Calculated properties

rock-salt ZrN in Fm-3m | PBEsol | density of states within about 0.2 eV of the Fermi level 0.329 states/eV per atom | mean Fermi velocity 10.30 10⁵ m/s | shear modulus (Hill average) 159.6 GPa | Young's modulus (Hill average) 400.0 GPa | elastic constant C11 589.2 GPa | elastic constant C12 110.5 GPa; vs lab value: shear modulus 159 GPa (NaCl type), Young's modulus 500 GPa (cubic), C11 471 GPa (295 K, neutron scattering), C12 88 GPa (rock salt)
ordered Ga0.25Al0.75N in Pm, Pm ordering, 38% unlike pairs | r2SCAN | lattice constant a 5.410 Å | lattice constant b 3.125 Å | lattice constant c 10.07 Å | density 4.030 g/cm³ | mean distance to the nearest neighbour 1.893 Å | β of the conventional cell 90.00 °
Mo2TiB6 in R-3m | PBEsol | elastic constant C33 409.8 GPa | elastic constant C44 184.2 GPa | Poisson's ratio (Hill average) 0.231 | longitudinal speed of sound in a polycrystal 9.174 km/s | transverse speed of sound in a polycrystal 5.428 km/s | elastic Debye temperature 876.1 K
Li4GeO4 in Cmcm | HSE06 | calculated band gap 6.13 eV
Ge3C in P-6m2 | GFN1-xTB (tight binding) (remark: without LO-TO splitting) | highest zone-center phonon frequency 777 cm-1
NiB in Pm-3m | PBEsol | Poisson's ratio (Hill average) 0.375 | longitudinal speed of sound in a polycrystal 7.459 km/s | transverse speed of sound in a polycrystal 3.332 km/s | elastic Debye temperature 565.9 K
NiCo3RuSi10 in Imm2 | WC | density of states within about 0.4 eV of the Fermi level 0.362 states/eV per atom
ordered In0.5Al0.5N in P3m1, +1.2% [1-100]/[0001] shear strain | PET-MAD-S 1.6 (machine-learned potential) | energy relative to the unstrained cell 0.327 meV/atom | shear stress 0.734 GPa